Simulation summary

tungsten trioxide (WO₃) (space group Pm3̄m) | rSCAN | V/N: 13.8 Å³/atom; vs observed: WO3 (P21/c): volume 13.24 Å³/atom (diffraction)
Na₂CoV₃O₁₀ (space group Pm) | r²SCAN | total magnetic moment per atom: 0.25 Bohr magnetons per atom
hexagonal close-packed ruthenium, +2% biaxial strain parallel to (0001) | GGA-PBEsol | V/N: 13.7 Å³/atom; vs observed: unstrained Ru (P63/mmc): volume 13.57 Å³/atom (diffraction)
CsTlBr₂ (space group P3̄m1) | GW (G0W0@PBE) | calculated E_gap: 4.90 eV
RuNiTi₂ (space group P4/mmm), in the RuNiAl₂ lattice | GGA-PBEsol | DOS near E_F (about ±0.2 eV): 0.950 states/eV per atom | ⟨v_F⟩: 3.106 10⁵ m/s
Cr₃CoAs₄ (space group P2/m) | GGA-PBEsol | total magnetic moment per atom: 0.85 Bohr magnetons per atom
calcium selenide (CaSe) (space group Fm3̄m), in the CaS lattice | GGA-PBEsol | calculated minimum direct energy gap: 2.677 eV; vs observed: unstrained CaSe (Fm-3m): smallest direct gap 4.9 eV (at an unstated temperature)
TaNbO₅ (space group I4mm) | GGA-PBEsol | calculated minimum direct energy gap: 1.261 eV
ZrTi₃Si₂Ge₂ (space group Pmm2), under 16 GPa | GGA-PBE | DOS near E_F (about ±0.2 eV): 0.530 states/eV per atom
Nb₂NAsO (space group P2/m), under 6 GPa | GGA-PBEsol | DOS near E_F (about ±0.2 eV): 0.490 states/eV per atom
Pt8In2Te (space group P4/mmm) | GGA-PBEsol | lattice parameter along the a axis: 4.012 angstrom | lattice parameter c: 11.51 angstrom | theoretical density: 17.18 g/cm^3 | ⟨d_NN⟩: 2.755 angstrom
MgCo₆Ge₆ (space group P6/mmm), +2.4% axial strain in the [112̄0] direction | r²SCAN | V/N: 12.9 Å³/atom; vs observed: unstrained MgCo6Ge6 (P6/mmm): volume 13.27 Å³/atom (diffraction)
Zr₃Si₃N₈ (space group R3) | GGA-PBEsol | enthalpy of formation: -1.20 eV atom⁻¹
ordered GaP₀.₅Sb₀.₅ (space group P4̄m2), in the In₂PSb lattice | PBEsol+D3(BJ) (remark: without LO-TO splitting) | top zone-centre optical mode: 260 cm⁻¹
wurtzite gallium arsenide (space group P6₃mc) | DFT-LDA | electron band mass: 0.03 m_0; vs observed: GaAs (zinc blende, F-43m): electron mass 0.067 m_e (0 K)
WMo2ReS8 (space group Pmm2) | DFT-LDA (remark: doubtful: it includes the strain energy of another functional's geometry) | enthalpy of formation: -0.93 eV atom⁻¹
MoCo₂ (space group Fd3̄m), +2.4% biaxial strain parallel to (001) | rev-vdW-DF2 | DOS near E_F (about ±0.2 eV): 1.713 states/eV per atom | near-E_F spin polarization: -21.67 % | largest single-site spin moment (m_max): 0.613 Bohr magnetons
W₂Mo₂S₇Se (space group P3m1), -2% biaxial strain parallel to (0001) | PBE+D3(BJ) | lattice parameter along the a axis: 3.103 angstrom | lattice parameter c: 24.53 angstrom | theoretical density: 7.006 g/cm^3 | ⟨d_NN⟩: 2.402 angstrom | d_min(Se–first shell): 2.516 angstrom | d_max from Se to its first coordination shell: 2.516 angstrom
GeSb₂SeTe₃ (space group Imm2) | GGA-PBE (remark: without LO-TO splitting) | top zone-centre optical mode: 201 cm⁻¹
monoclinic cesium dihydrogen phosphate (space group P2₁/m), -3% axial strain in the [001] direction | GGA-PBEsol | lowest q = 0 optical phonon frequency ν_opt (minus sign if imaginary): -405.4 cm⁻¹ | ⟨ε_∞⟩: 2.468 | orientationally averaged refractive index in the long-wavelength limit: 1.571; vs observed: unstrained CsH2PO4 (P21/m): refractive index 1.524 (at 589 nm, greatest principal value, optical microscopy)
iron(II) selenate (FeSeO₄) (space group Cmcm) | DFT-LDA (remark: not the ground state; doubtful: it includes the strain energy of another functional's geometry) | enthalpy of formation: -1.20 eV atom⁻¹
HfTiSe₂Te₂ (space group P3m1) | rVV10 | enthalpy of formation: -0.93 eV atom⁻¹
W₃Al (space group Pm3̄n) | r²SCAN | lowest q = 0 optical phonon frequency ν_opt (minus sign if imaginary): 129.4 cm⁻¹
calcite-type InBO3 (space group R-3c), -0.5% biaxial strain in the (0001) plane | GGA-PBEsol | strain energy: 0.601 meV atom⁻¹ | average in-plane stress (tensile positive): -1.604 GPa